Calculated properties

Q: What does GGA-PBEsol give for Cd3SbAs [Cmme]?
A: The density is 6.465 g/cm³, the mean distance to the nearest neighbour is 2.761 Å, the lattice constant a is 8.482 Å, the lattice constant b is 9.661 Å, the lattice constant c is 6.695 Å and the mean distance from the Sb site to its 6 nearest neighbours is 2.938 Å.

In experiments on NaBr (Fm-3m), the highest zone-centre phonon is 135 cm⁻¹ (film, far-infrared transmission).
Task: estimate the GGA-PBE result for rock-salt NaBr [Fm-3m] (+3% uniaxial strain along [001], other dimensions held) (remark: without LO-TO splitting).
Answer: highest zone-center phonon frequency 129 cm⁻¹

Task: estimate the GGA-PBEsol result for an isolated sheet of Sb$_2$Se$_2$Te (strained -1.5% along both in-plane axes).
Answer: energy relative to the unstrained cell 3.747 meV/atom and mean in-plane stress, positive in tension -1.393 N/m

Task: estimate the optB88-vdW result for GeSb$_2$SeTe$_3$ [R3m] (biaxial ε$_∥$ = -0.5%, (0001) plane).
Answer: calculated smallest direct gap 0.197 eV

When LaScO3 (Pnma) is measured, the band gap is 6.0 eV (onset of optical conductivity).
Task: estimate the HSE06 hybrid DFT result for LaScO$_3$ [I4/mcm].
Answer: calculated band gap 4.71 eV

Task: estimate the HSE06@PBE result for an isolated sheet of BiSbIBr$_5$ (strained +1.5% along both in-plane axes).
Answer: calculated smallest direct gap 3.236 eV

Task: estimate the PET-OMAD-S (machine-learned potential) result for TiSiC$_2$ [P6$_3$mc].
Answer: volume 11.6 Å³ per atom

When LiTaO3 (R3c) is measured, the volume is 10.57 Å³/atom (293 K, diffraction).
Task: estimate the GGA-PBE result for LiTaO3 [Pm-3m].
Answer: volume 12.3 Å³ per atom

Q: What does GGA-PBEsol give for Mg$_2$Cd$_2$CaZnS$_6$ [Cm]?
A: The formation energy is -1.12 eV per atom.

Task: estimate the GGA-PBEsol result for GaAl$_2$B$_2$N$_5$ [R3m].
Answer: formation energy -0.88 eV per atom

Q: What does GGA-PBE give for CaAl$_2$TiO$_6$ [I$\bar{4}$2m] (in the unit cell of SrAl$_2$TiO$_6$)?
A: The calculated band gap is 1.33 eV.

In experiments on WC (P-6m2), the volume is 10.38 Å³/atom (diffraction).
Task: estimate the WC result for hexagonal WC.
Answer: volume 10.3 Å³ per atom

Task: estimate the PET-OMat-S (machine-learned potential) result for ordered Na$_{0.5}$Li$_{0.5}$VO$_3$ [C2/c] (biaxial ε$_∥$ = +1%, (001) plane).
Answer: energy relative to the unstrained cell 0.372 meV/atom and mean in-plane stress, positive in tension 0.394 GPa

Task: estimate the GGA-PBE result for GaBP2 [R3m] (+1.6% biaxial strain in the (0001) plane).
Answer: mean electron effective mass 0.34 electron masses

Measurements on Cd0.5Zn0.5S0.5Se0.5 (wurtzite, P63mc) find a band gap of 2.43 eV (film, 300 K, optical transmission).
Q: What does PBE+D4 give for CdZnSSe [P3m1] (+2.4% biaxial strain in the (0001) plane)?
A: The calculated smallest direct gap is 1.139 eV.

Task: estimate the SCAN result for CdLaScO$_4$ [I4mm].
Answer: calculated band gap 1.23 eV

Task: estimate the HSE06@PBE result for K$_2$Se [Fm$\bar{3}$m] (in the unit cell of Rb$_2$Se).
Answer: calculated smallest direct gap 2.659 eV

Task: estimate the GGA-PBE result for Ga$_3$BSb$_4$ [R3m].
Answer: density of states within about 0.2 eV of the Fermi level 0.049 states/eV per atom

Task: estimate the rigid-ion Morse (force field) result for tetragonal CaTiO$_3$ [I4/mcm] (biaxial ε$_∥$ = +1%, (001) plane).
Answer: energy relative to the unstrained cell 1.884 meV/atom and mean in-plane stress, positive in tension 2.649 GPa

Task: estimate the SCAN result for TiTa [P$\bar{6}$m2] (remark: doubtful: it includes the strain energy of another functional's geometry).
Answer: formation energy 0.16 eV per atom

Q: What does r2SCAN meta-GGA give for an isolated sheet of ZnO?
A: The electron affinity is 3.44 eV.

Q: What does GGA-PBE give for ordered HgMnSe$_{0.5}$Te$_{1.5}$ [P3m1]?
A: The density of states within about 0.2 eV of the Fermi level is 0.385 states/eV per atom and the largest spin moment on one atom is 3.113 μB.

Q: What does PET-OMat-S (machine-learned potential) give for Pb$_6$C$_5$Ge [Cm]?
A: The shear modulus (Hill average) is 42.36 GPa and the Young's modulus (Hill average) is 105.5 GPa.

Q: What does PBE+D3(BJ) give for ordered Cs$_{0.5}$Rb$_{0.5}$PbCl$_3$ [P4/mmm]?
A: The hole mass (harmonic mean over directions) is 0.186 m_e.

Q: What does AM05 give for ordered In$_{0.6}$Al$_{0.4}$P$_{0.4}$As$_{0.6}$ [R3m] (remark: doubtful: it includes the strain energy of another functional's geometry)?
A: The formation energy is -0.28 eV per atom.

Q: What does GFN1-xTB (tight binding) give for Al$_7$P$_2$As$_5$ [R3m]?
A: The volume is 21.5 Å³ per atom.

Q: What does GGA-PBE give for Bi3V3N8 [Pm] (-0.8% uniaxial strain along [100])?
A: The calculated band gap is 0.33 eV.

Task: estimate the GFN1-xTB (tight binding) result for NbW2Mo3S6Se6 [P-62m] (+3% uniaxial strain along [0001], other dimensions held).
Answer: calculated band gap 0.00 eV

Q: What does DFT-LDA give for an isolated sheet of GaBCO (in the unit cell of AlBCO)?
A: The calculated band gap is 1.35 eV.

Task: estimate the DFT-LDA result for GaAl$_2$AsSb$_2$ [P3m1].
Answer: formation energy -0.25 eV per atom

Q: What does PET-OMAD-S (machine-learned potential) give for W$_4$Mo$_3$ [Fmm2]?
A: The shear modulus (Hill average) is 108.4 GPa and the Young's modulus (Hill average) is 288.0 GPa.

Task: estimate the r2SCAN meta-GGA result for Cu2Cd3Sn3O8 [C2].
Answer: mean electron effective mass 0.52 electron masses